First-principles data

Crystal  Space group  System  Functional  Remark  Result  experimental value
BaNiO2  Cmcm  In substituting for Ni, 1 in 8  r²SCAN  -  total magnetic moment per cell 0.999 Bohr magnetons; max. atomic spin moment ms 0.530 Bohr magnetons  -
HfZr3V2N6  #2  neutral N self-interstitial, 24-site supercell, all Δμ = 0 relative to the elemental phases  rev-vdW-DF2  doubtful: it includes the strain energy of another functional's geometry  E_f 3.60 eV  -
Cs2CaMnF6  Fm-3m  neutral F vacancy, 30-atom cell  r²SCAN  -  average outward displacement of the defect's nearest neighbors -0.012 Å; largest host-atom relaxation distance 0.050 Å  -
lithium metasilicate (Li2SiO3)  #36  -  WC  doubtful: it includes the strain energy of another functional's geometry  heat of formation -2.57 eV/atom  formation enthalpy -1648.1 kJ/mol, or -2.8469 eV/atom (298 K)
VMo7  #166  substitutional Nb on the vanadium site, 1 in every 4 substituted  GGA-PBEsol  -  mean density of states in a window of roughly ±0.4 eV centred on EF 0.567 states/eV per atom  -
Be2Sn2P3As  #5  -  HSE  -  computed largest Eg near the Fermi energy 1.475 eV; computed gap between the highest occupied and lowest unoccupied levels 1.475 eV  -
Y2Pt2Sn  #127  (100) slab, 3.8 Å thick layer  HSE  -  vacuum work function 3.35 eV  -
Sr2Au2Sb  #71  -  PET-OMat-S (machine-learned potential)  -  heat of formation -0.80 eV/atom  -
Au8Zn2Sn  #12  -  r²SCAN  -  mean density of states in a window of roughly ±0.4 eV centred on EF 0.254 states/eV per atom  -
4H-tin disulfide  -  substitutional I on the S site (site 2 of 2), 1 in every 16 substituted  PBEsol+D3(BJ)  doubtful: it includes the strain energy of another functional's geometry  substitutional energy 0.31 eV  -
Cu2Al2SSe3  #5  substitutional Te on the Se site (site 2 of 2), 1 in every 18 substituted  HSE  -  computed largest Eg near the Fermi energy 2.408 eV; computed gap between the highest occupied and lowest unoccupied levels 2.408 eV  -
Cd4HgSeTe4  #82  substitutional As on the Te site, 1 in every 12 substituted  HSE  -  computed largest Eg near the Fermi energy 1.065 eV; computed gap between the highest occupied and lowest unoccupied levels 0.000 eV  -
ZrSnSe4  #36  sheet, 3 ML  r2SCAN+D3(BJ)  -  computed direct gap Eg,dir 0.844 eV  -
cubic Hf3N4  I-43d  neutral N interstitial, 28-atom cell  SCAN  -  computed largest Eg near the Fermi energy 1.169 eV; computed gap between the highest occupied and lowest unoccupied levels 0.000 eV  undoped Hf3N4 (I-43d): band gap 1.8 eV (at an unstated temperature, by x-ray absorption and emission)
Sc3BiTe2  #71  -  r²SCAN  -  cell volume per atom 26.0 Å3/atom  -
CaRu2BGe2  #123  neutral B vacancy, supercell of 24 atoms  SCAN  -  mean density of states in a window of roughly ±0.4 eV centred on EF 0.304 states/eV per atom  -
La2PtAuGe4  #2  -  GGA-PBEsol  -  cell volume per atom 21.1 Å3/atom  -
ZrNi2Si2  #139  substitutional Mg on the Ni site, 1 in every 10 substituted  GGA-PBEsol  -  substitutional energy 1.87 eV  -
WPd4  #166  -  r2SCAN+SOC  -  mean density of states in a window of roughly ±0.4 eV centred on EF 1.042 states/eV per atom  -
MoRh4Pt4  I4/mmm  (100) surface, 8.2 Å film  SOGGA  -  vacuum work function 5.18 eV  -
orthorhombic vanadium pentoxide  #59  substitutional Sb on the vanadium site, 1 in every 8 substituted  r²SCAN  -  lattice parameter a 3.577 Å; ⟨d⟩ from the doped site to its 5 NNs 1.940 Å  -
PtSO4  Cmcm  -  PBE0-1/3  -  cell volume per atom 11.3 Å3/atom  -
Ga4NAs3  #38  neutral Ga self-interstitial, 32-site supercell, all Δμ = 0 relative to the elemental phases  GGA-PBEsol  -  E_f 0.16 eV  -
Y2Ni4CuAs3  #115  neutral Ni vacancy (site 1 of 3), supercell of 30 atoms  HISS  -  mean density of states in a window of roughly ±0.4 eV centred on EF 0.300 states/eV per atom  -